## AlMo₄Nb₈Ta₃ [Pm-3m, #221]
r2SCAN meta-GGA results
average volume per atom: 17 A^3/atom

## AgCu [P4/mmm, #123], +2% uniaxial strain along [100]
MN12-SX results
density of states within about 0.2 eV of the Fermi energy: 0.231 states/eV per atom
average band velocity magnitude at E_F: 15.13 10⁵ m/s

## AlAs₂In [P3m1, #156]
HSE06 hybrid DFT results
effective mass of electrons: 0.09 m₀

## Co₄PbSc₅ [P4/mmm, #123]
HSE03 results
remark: doubtful: it relaxed to a cell whose proportions differ from the given one's by over 8%
density of states within about 0.2 eV of the Fermi energy: 0.334 states/eV per atom
spin polarisation in the vicinity of the Fermi level: 2.32 %
highest spin magnetic moment among all atomic sites: 1.698 μ_B

## BaH₃Ra₂Sc₃Si₃ [R3, #146]
PET-MAD-S 1.6 (machine-learned potential) results
remark: without LO-TO splitting
highest phonon wavenumber at q = 0 (without LO–TO splitting): 1046 cm^-1

## Bi₄CuPd₃Sr₂ [P-4m2, #115]
DFT (PBEsol) results
lowest zone-centre optic mode frequency (negative when imaginary): -37.08 cm^-1

## platinum disulphide [R-3m, #166]
r2SCAN meta-GGA results
computed E_gap: 1.5 eV
experimental value: PtS2 (P-3m1): band gap = 0.95 eV (layer-type structure)

## AlAs₃Ga₃P [Pmm2, #25]
HSE12s+SOC results
computed E_gap: 1.8 eV

## BiLi₂O₆Ta [R3, #146], +4.5% shear strain between [0001] and [11-20]
r2SCAN meta-GGA results
strong-absorption onset (α = 10 μm⁻¹): 2.655 eV
reflectivity R(λ = 589 nm): 20.45 %
real refractive index (589 nm): 2.651
extinction coefficient κ (λ = 589 nm): 0.008
real refractive index (193 nm): 1.871
extinction coefficient κ (λ = 193 nm): 1.454

## paramelaconite (Cu₄O₃), +1.5% uniaxial strain along [100], other dimensions held
r2SCAN meta-GGA results
density of states within about 0.4 eV of the Fermi energy: 0.185 states/eV per atom
spin polarisation in the vicinity of the Fermi level: -7.29 %
highest spin magnetic moment among all atomic sites: 0.625 μ_B
strain-induced change in total energy: 1.614 meV per atom
stress along the uniaxial loading direction (positive for tension): 2.850 GPa
experimental value: unstrained Cu4O3 (I41/amd): ordered moment = 0.46 μB (single crystal, for Cu, single-crystal neutron diffraction)

## H8N2ClF [F-43m], at 2.5 GPa
BEEF-vdW results
effective mass of electrons: 0.47 m₀

## AgIn₅La [P4/mmm, #123]
PET-MAD-S 1.6 (machine-learned potential) results
shear modulus (VRH average): 18.58 GPa
aggregate Young's modulus Y (VRH): 49.57 GPa
C11: 75.70 GPa
C12: 26.92 GPa
C13: 41.44 GPa
C33: 79.68 GPa

## Si₂W₃ [P4/mbm, #127], +1% biaxial strain in the (001) plane
HISS+SOC results
computed E_gap: 0.0 eV

## Ca₂CoZn₂ [Immm, #71], on the lattice of Ca2PdZn2
PBEsol+DMFT results
maximum dynamically screened moment of a d shell in the paramagnetic state: 0.547 μ_B
largest instantaneous d-shell moment m_inst: 1.370 μ_B
ratio of the quasiparticle effective mass to the band mass: 1.474

## ILi₆O₅P [F-43m, #216], +3% biaxial strain in the (001) plane
QSGW results
computed direct gap E_g,dir: 8.916 eV

## FeInRuTa [F-43m, #216]
r²SCAN+SOC results
computed E_gap: 0.0 eV

## Co₄Ni₃Ru [Pmmm, #47]
MACE-MPA-0 (machine-learned potential) results
shear modulus (VRH average): 117.7 GPa
aggregate Young's modulus Y (VRH): 300.3 GPa
isotropic Poisson ratio (VRH): 0.276
longitudinal wave velocity of the polycrystalline aggregate: 6.377 km/s
polycrystalline shear wave velocity: 3.550 km/s
Debye temperature derived from elastic moduli: 523.0 K

## NbO₆Sr₂Zr [C2/m, #12]
HSE06 hybrid DFT results
remark: doubtful: a missing or small moment may come from starting with too little spin, or none
formation energy per atom: -3.1 eV atom⁻¹

## AsAuCu₂Se₄ [P-42m, #111]
DFT-LDA results
reflectivity R(λ = 589 nm): 49.44 %
real refractive index (589 nm): 2.942
extinction coefficient κ (λ = 589 nm): 2.781
real refractive index (193 nm): 1.643
extinction coefficient κ (λ = 193 nm): 2.129

## HfLaNO₂ [Pmma, #51]
HSE06 hybrid DFT results
computed E_gap: 2.2 eV
experimental value: HfLaNO2 (Pnma): band gap = 3.35 eV

## chalcopyrite AgAlS2 [I-42d], at 2 GPa
HSE06 hybrid DFT results
length of lattice vector a: 5.690 angstrom
lattice parameter c: 10.26 angstrom
density: 3.980 g/cm3
average nearest-neighbor distance ⟨d_NN⟩: 2.319 angstrom
min. S–1NN distance: 2.243 angstrom
d_max from S to its first coordination shell: 2.546 angstrom
experimental value: AgAlS2 (chalcopyrite, I-42d) at ambient pressure: a = 5.7 Å (300 K), density = 3.94 g/cm³

## MoPd₃Rh₅ [Imm2, #44]
r²SCAN+rVV10 results
density of states within about 0.2 eV of the Fermi energy: 0.959 states/eV per atom

## AlFeSn [I4mm, #107]
r2SCAN meta-GGA results
formation energy per atom: 0.2 eV atom⁻¹

## AgCuRh₄ [Amm2, #38]
r2SCAN meta-GGA results
bulk modulus B: 214 GPa

## NiPd₄Rh [Amm2, #38]
PET-OMat-S (machine-learned potential) results
remark: without LO-TO splitting
highest phonon wavenumber at q = 0 (without LO–TO splitting): 224 cm^-1

## Lu₃NbO₇ [Pnma, #62]
HSE06 hybrid DFT results
computed E_gap: 4.4 eV
experimental value: Lu3NbO7 (alloy, Fm-3m): band gap = 3.8 eV (absorption edge in optical transmission)

## BaO₆SnTiZr [P4mm, #99], -0.75% biaxial strain in the (001) plane
DFT (PBEsol) results
average volume per atom: 14 A^3/atom

## BaCa₄P₄Sr [C2/m, #12]
HSE06 hybrid DFT results
computed E_gap: 2.3 eV

## AlCrFeRu [F-43m, #216]
PET-OMat-S (machine-learned potential) results
average volume per atom: 12 A^3/atom

## Au₅Zn [P-62m, #189]
DFT (PBEsol) results
remark: without LO-TO splitting
highest phonon wavenumber at q = 0 (without LO–TO splitting): 153 cm^-1

## Co₅MoPtTa [Amm2, #38]
DFT (PBEsol) results
computed E_gap: 0.0 eV

## Sc6Ni3Zn3BC2 [C2/m]
r2SCAN meta-GGA results
formation energy per atom: -0.4 eV atom⁻¹